At the r2SCAN level, the Cd4HgSeTe4(100) surface [Imm2] (9.1 Å film) shows an IP of 5.56 eV.
At the PBEsol level, the MgSnPAs(010) surface [Cc] (8.5 Å film) shows an IP of 5.34 eV.
At the PBEsol level, the LiBi3O4At2(110) surface [Amm2] (4.0 Å film) shows an IP of 5.10 eV.
According to PBEsol, the BaSrCa2Sb2O(100) surface [I4mm] (4.8 Å film) has an IP of 2.45 eV.
At the r2SCAN+D4 level, the SrZnBiH(11-20) surface [P3m1] (9.0 Å film) shows an IP of 4.41 eV.
According to PBEsol+D3(BJ), the GaAl2As3(11-20) surface [P3m1] (6.0 Å film) has an IP of 5.30 eV.
At the PBEsol level, the (11-20) surface of MgSc2MnO6 [R-3] (7.9 Å film) shows an IP of 5.37 eV.
At the PBEsol+D3(BJ) level, the (11-20) surface of LiBeAs [P63mc] (7.7 Å film) shows an IP of 3.85 eV.
According to PBEsol+D3, a two-dimensional structure of Te2SeO7 [Pmn21] (2 layers) has an IP of 7.72 eV.
At the HSE06 level, the (001) surface of K2Ag2GeS4 [Fddd] (10.4 Å film) shows an IP of 5.58 eV.
At the LDA level, a sheet of CaMgSbI [R-3m] (2 layers) shows an IP of 5.38 eV.
At the PBEsol level, the Ba2AuO2Br(11-20) surface [R-3m] (6.4 Å film) shows an IP of 3.51 eV.
According to r2SCAN, the (11-20) surface of SrUO4 [R-3m] (7.8 Å film) has an IP of 5.00 eV.
At the r2SCAN level, the (010) surface of Cs2TeO2F4 [C2/m] (12.5 Å film) shows an IP of 6.33 eV.
According to r2SCAN+rVV10, the RbSr2TaO5(100) surface [Immm] (8.0 Å film) has an IP of 3.74 eV.
According to HSE06, the (0001) surface of CsMo3S3 [P63/m] (8.8 Å film) has an IP of 4.15 eV.
At the optPBE-vdW level, the (010) surface of PbSnS3 [Pnma] (3.9 Å film) shows an IP of 6.26 eV.
At the HISS level, the ScAgSnS3(010) surface [Cmcm] (6.8 Å film) shows an IP of 5.97 eV.
At the BEEF-vdW level, the La2WN4(001) surface [Fddd] (9.8 Å film) shows an IP of 5.20 eV.
At the r2SCAN level, the Ga4AlN2As3(11-20) surface [R3m] (7.3 Å film) shows an IP of 5.28 eV.
At the r2SCAN level, the point defect Sb_Se (site 2 of 2) in a sheet of Mo4S5Se2Te (1 in 8) (remark: doubtful) shows an IP of 5.39 eV.
According to vdW-DF-cx, the (110) surface of BeCdSe2 [I-42d] (8.0 Å film) has an IP of 5.99 eV.
According to rev-vdW-DF2, a two-dimensional structure of SiSTe [P21/c] (2 layers) has an IP of 5.67 eV.
At the LDA level, the RbBi2Br7(010) surface [P-1] (9.1 Å film) shows an IP of 6.84 eV.
At the r2SCAN+D3(BJ)-ATM level, a two-dimensional structure of ZrSe2 [R-3m] (2 layers) shows an IP of 5.96 eV. As measured, ZrSe2 (P-3m1) has an ionisation energy of 6.12 eV (single crystal, (001) face, photoemission).
According to HSE06, a two-dimensional structure of V2CdBr6 has an IP of 6.51 eV.
According to HSE06, the Rb2HgGeSe4(100) surface [I-4] (11.6 Å film) has an IP of 5.79 eV.
At the HISS level, the Cd4HgS4Se(010) surface [Imm2] (6.3 Å film) shows an IP of 6.33 eV.
According to r2SCAN+rVV10, a two-dimensional structure of Ga4Se3S [C2/m] (1 layer) (remark: doubtful) has an IP of 6.12 eV.
At the r2SCAN level, a sheet of VNICl3 shows an IP of 6.90 eV.
According to HSE06, a neutral S vacancy (site 2 of 3) in a sheet of Sb2S3 (30-atom cell) (remark: doubtful) has an IP of 4.98 eV.
According to HISS+SOC, the (100) surface of SrMg2O3 [Immm] (10.0 Å film) has an IP of 5.89 eV.